Computed values

MgHg2ZnTe4 (Pmm2); HSE06 hybrid DFT (remark: doubtful: two programs disagree under PBEsol); V/N 33.2 A^3/atom
tetragonal copper cadmium germanium selenide, [110] axis strained uniaxially by -1.2%; DFT (PBEsol); V/N 22.5 A^3/atom
BaCuSeO6 (P312); GAM; V/N 14.5 A^3/atom
CrRhNi2 (F222), (001) biaxial strain, ε = -1.2%; MACE-MPA-0 (machine-learned potential); V/N 11.9 A^3/atom
Al3P2As (P3m1); optB88-vdW; V/N 21.6 A^3/atom
K3Cl2Br (P-3m1); DFT-LDA; V/N 29.4 A^3/atom
HgZnSeTe (P-4m2); Stillinger-Weber (force field); V/N 28.0 A^3/atom
TiAg2Al (P4/mmm); HSE12; V/N 16.8 A^3/atom
VRh (Cmmm), [010] axis strained uniaxially by -1.5%; MACE-MPA-0 (machine-learned potential); V/N 13.6 A^3/atom [experiment: unstrained VRh (P4/mmm): volume 13.58 Å³/atom (diffraction)]
SnGe4C (Cm), [001] axis strained uniaxially by -0.5%; r2SCAN meta-GGA; V/N 20.3 A^3/atom
CoSnO3 (cobalt metastannate) (R-3), [0001] axis strained uniaxially by -3%; rigid-ion Morse (force field); V/N 11.3 A^3/atom
BaCa2Sn (Cmcm); r2SCAN+D3(BJ)-ATM+SOC; V/N 39.1 A^3/atom
BiOF (bismuth oxyfluoride) (R-3m); HSE06 hybrid DFT; V/N 15.6 A^3/atom [experiment: BiOF (P4/nmm): volume 14.57 Å³/atom (diffraction)]
YScGe (I4/mmm); r2SCAN meta-GGA; V/N 23.3 A^3/atom
Y3InN (Pm-3m); DFT (PBEsol) (remark: doubtful: two programs disagree under PBEsol); V/N 21.6 A^3/atom
Pd3Sn (P63/mmc); MACE-MPA-0 (machine-learned potential); V/N 16.6 A^3/atom [experiment: Pd3Sn (Pm-3m): volume 15.71 Å³/atom (diffraction)]
BaCaN4 (C2); DFT (PBEsol); V/N 15.0 A^3/atom
Ti5Mo4 (P-3m1), (10-10) biaxial strain, ε = +2.4%; PET-OMat-S (machine-learned potential); V/N 16.3 A^3/atom
HfPt2SSe5 (P3m1); r2SCAN+D3(BJ); V/N 22.1 A^3/atom
SrLaGaO4 (strontium lanthanum gallate) (I4mm); TPSS; V/N 13.4 A^3/atom
TiRhCuSn (F-43m); LAK; V/N 16.0 A^3/atom
MnPt2Se6 (C2/m), spins alternating (110) planes; r2SCAN+rVV10; V/N 22.2 A^3/atom
In2AsPS6 (Pmmm); DFT (PBEsol); V/N 23.2 A^3/atom
Ba2Na3Se2Te2 (I4/mmm); DFT (PBEsol); V/N 31.5 A^3/atom
C2H5N3O3 (Cc); HSE06+D3; V/N 8.3 A^3/atom [experiment: volume 8.42 Å³/atom (77 K, diffraction)]
ZnGaF5 (Immm), [100] axis strained uniaxially by -1.5%; PET-MAD-S 1.6+D3(BJ) (machine-learned potential); V/N 12.2 A^3/atom
MgCdTe2 (R3m); DFT (PBEsol); V/N 33.8 A^3/atom
BaAl4 (I4/mmm), (001) biaxial strain, ε = +0.75%; PET-OMAD-S (machine-learned potential); V/N 23.2 A^3/atom
Na2FeH4 (I4/mmm); optB86b-vdW; V/N 9.5 A^3/atom
Li2CaZrAs4 (P4mm), (110) biaxial strain, ε = +1.5%; DFT (PBEsol); V/N 19.0 A^3/atom
Co3Au3Sn2 (Pm), -1% uniaxial strain along [010]; DFT (PBEsol); V/N 15.6 A^3/atom
InB6N4As3 (Imm2); PET-OMat-S (machine-learned potential); V/N 10.4 A^3/atom